Cd3ZnS3Te [P3m1, No. 156], Mn_Zn, 1 in 4 by HSEsol -> calculated largest gap near EF 0.584 eV, calculated E_gap (HOMO-LUMO) 0.584 eV, total spin moment per cell 5 Bohr magnetons, largest on-site spin moment 4.510 Bohr magnetons
W2B [I4/mcm] by r2SCAN -> cell volume per atom 12 Å3/atom [lab value: volume = 12.26 Å³/atom (diffraction)]
Bi2Sb2S3Se3, neutral V_Se (next to 3 Bi and 2 Sb) in a sheet, 30-atom cell, from the pure elements by r2SCAN -> E_form 1.3 eV
Ti4O5(0 0 1) surface [I4/m, No. 87], 8.3 Å film by r2SCAN -> electronic density of states near the Fermi level (within about 0.2 eV) 0.394 states/eV per atom
ordered Mg0.5Zn0.5S(11-20) surface [P3m1, No. 156], 3.9 Å film by PBEsol+D3 (remark: doubtful: it includes the strain energy of another functional's geometry) -> surface energy γ 0.6 J/m2
Zn3SSeTe(1 0 0) surface [Imm2, No. 44], 4.0 Å film by r2SCAN -> surface energy γ 0.3 J/m2
K2IrO4(0 0 1) surface [C2/m, No. 12], 17.4 Å film by PBEsol -> surface energy γ 0.4 J/m2
MgTiCuIn, (110) slab, about 11 Å thick, with Al for the outermost In by HSEsol -> net magnetization 0.3 Bohr magnetons per atom
WMoS2Te2 [Pm], sheet, 3 layers by optB86b-vdW (remark: doubtful) -> E_vac − E_CBM 5.0 eV
CdZn2Se2Te(11-20) surface [P3m1, No. 156], 8.4 Å film by PET-OMAD-S+D3(BJ) (machine-learned potential) -> surface energy γ 0.5 J/m2
orthorhombic SiS2 [Ibam], Ir substituting for Si, 1 in 16 by HSE06 -> calculated E_gap (HOMO-LUMO) 1.464 eV, total spin moment per cell 1 Bohr magnetons, largest on-site spin moment 0.505 Bohr magnetons
Zn4PS2Cl [I4/mmm, No. 139] by r2SCAN -> E_f -0.5 eV atom⁻¹
ordered In0.5Ga0.5N [P-4m2, No. 115] by DD-RSH-CAM -> calculated largest gap near EF 1.463 eV, calculated E_gap (HOMO-LUMO) 1.463 eV [lab value: In0.5Ga0.5N (alloy, wurtzite, P63mc): band gap = 1.75 eV (film, 295 K, optical absorption)]
BaAgCuSb2 [P4/nmm, No. 129], neutral V_Sb (5-fold site), 30-atom cell, from the pure elements by HSE06 (remark: doubtful: it includes the strain energy of another functional's geometry) -> E_form 2.1 eV
SrCaCoMoO6 [I-4] by PBEsol -> reflectance (589 nm) 14.14 %, refractive index at 589 nm 2.053, k (589 nm) 0.494, refractive index at 193 nm 1.865, k (193 nm) 0.965
SrCoSeO6 [P312], (11-20) surface, 9.7 Å film by PBEsol (remark: doubtful) -> E_vac − E_CBM 5.9 eV
MgRh2Si [P4/mmm, No. 123], Hg_Mg, 1 in 8 by PBEsol -> electronic density of states near the Fermi level (within about 0.4 eV) 0.308 states/eV per atom
MgIrP(1 0 0) surface [Pnma, No. 62], 12.7 Å film by HSE06 (remark: doubtful: it includes the strain energy of another functional's geometry) -> surface energy γ 1.4 J/m2
In2AlPSb2 [Cm, No. 8], neutral V_Sb (site 1 of 4), 36-atom cell, from the pure elements by MACE-MPA-0 (machine-learned potential) -> E_form 1.3 eV
Cd4LaLi [Pmma, No. 51] by vdW-DF2 -> electronic density of states near the Fermi level (within about 0.4 eV) 0.582 states/eV per atom
Sc3Pd2Al3Si [P31m, No. 157], neutral Pd_Sc, 54-atom cell, from the pure elements by r2SCAN -> E_form 0.8 eV
KInTe2 [I4/mcm], (100) surface, 12.8 Å film by PBEsol+D3 (remark: doubtful: it includes the strain energy of another functional's geometry) -> surface energy γ 0.4 J/m2
Cu2HgSiTe3S [Cm, No. 8] by r2SCAN (remark: doubtful: the gap is so narrow that the bands may be inverted) -> conduction-band effective mass 0.16 m_e
RhCo3 [P4/mmm] by OFR2 (remark: doubtful: it includes the strain energy of another functional's geometry) -> E_f 0.1 eV atom⁻¹